N4Sc2Ti3 (space group P-3m1) by BEEF-vdW → mean atomic volume 11.4 Å³ per atom
Ca2CdWO6 (space group R3) by DFT-HSE06 → mean atomic volume 13.2 Å³ per atom
Sc2GaAlN4 (space group P4/mmm), at 1.5 GPa by PET-OMAD-S+D3(BJ) (machine-learned potential) → mean atomic volume 9.9 Å³ per atom
GaAl5 (space group P-6m2) by r2SCAN+SOC → mean atomic volume 16.2 Å³ per atom
Fe2NiPb (space group F-43m) by PET-OMat-S (machine-learned potential) → mean atomic volume 14.4 Å³ per atom
AsIn4N2P (space group Pm) by PET-OMAD-S (machine-learned potential) → mean atomic volume 20.8 Å³ per atom
AlB2-type TaB2 (space group P6/mmm) by r2SCAN+rVV10 → mean atomic volume 9.1 Å³ per atom; vs experimental value: volume 8.81 Å³/atom (diffraction)
Ca2Ta2O7 (space group Cmcm), at 20 GPa by DFT-r2SCAN → mean atomic volume 11.9 Å³ per atom; vs experimental value: Ca2Ta2O7 (Fd-3m) at ambient pressure: volume 12.67 Å³/atom (diffraction)
NiPt5Ti (space group P4/mmm) by DFT-HSE06 → mean atomic volume 15.6 Å³ per atom
Ta3HfW2 (space group P4/mmm) by DFT-r2SCAN → mean atomic volume 17.9 Å³ per atom
NiCu2 (space group P-62m) by DFT-PBEsol → mean atomic volume 11.1 Å³ per atom
AsBiSr2Zn (space group Cmc21) by DFT-PBEsol → mean atomic volume 30.0 Å³ per atom